DFT results

Calculations on zinc-blende ZnSe (-1.5% uniaxial strain along [111]) with PET-MAD-S 1.6 (machine-learned potential) yield a volume per atom of 22.5 A^3/atom. Measurements on unstrained ZnSe (F-43m) find a volume of 22.76 Å³/atom (diffraction).

With M06-SX, we obtain for chalcopyrite ZnSnN2 (I-42d) (-1% biaxial strain in the (001) plane) a volume per atom of 13.2 A^3/atom.

With hybrid DFT (HSE06), we obtain for monoclinic IrRhPt10 (C2/m) a volume per atom of 14.9 A^3/atom.

With GFN1-xTB (tight binding), we obtain for hexagonal ZrMoSe4 (P-6m2) (remark: doubtful: it relaxed to a cell whose proportions differ from the given one's by over 8%) a volume per atom of 22.0 A^3/atom.

Calculations on hexagonal La2O3 (P-3m1) with DFT (PBEsol) yield a volume per atom of 16.0 A^3/atom. As measured, La2O3 (Ia-3) has a volume of 18.62 Å³/atom (diffraction).

With SOGGA11, we obtain for monoclinic NiAg3In2 (P2/m) a volume per atom of 18.9 A^3/atom.

With DFT (r2SCAN), we obtain for orthorhombic Li2GeSe2Te (Imm2) a volume per atom of 25.8 A^3/atom.

Calculations on rhombohedral ordered InP0.5Sb0.5 (R3m) with HSE03 yield a volume per atom of 30.3 A^3/atom.

With rVV10, we obtain for trigonal HfTiSe2Te2 (P-3m1) (+0.5% uniaxial strain along [11-20]) a volume per atom of 26.6 A^3/atom.

With PET-OMat-S (machine-learned potential), we obtain for orthorhombic PbSn3Se4 (Cmmm) a volume per atom of 28.4 A^3/atom.

With OFR2, we obtain for orthorhombic PbCd3SSe3 (Pmm2) a volume per atom of 29.6 A^3/atom.

With DFT (LDA), we obtain for orthorhombic Mg2PbSnSe4 (Pmm2) a volume per atom of 23.5 A^3/atom.

With BEEF-vdW, we obtain for monoclinic Co2NiAl3 (C2/m) (-3% biaxial strain in the (001) plane) a volume per atom of 11.9 A^3/atom.

Calculations on LaNi2Ge (R-3m) with rev-vdW-DF2 yield a volume per atom of 18.0 A^3/atom.

With DFT (LDA), we obtain for zinc-blende HgSe (F-43m) a volume per atom of 28.0 A^3/atom. Experiment gives it a volume of 28.15 Å³/atom (diffraction).

With MACE-MPA-0 (machine-learned potential), we obtain for two-layer pseudowollastonite (CaSiO3) (C2/c) a volume per atom of 13.8 A^3/atom. As measured, it has a volume of 13.27 Å³/atom (diffraction).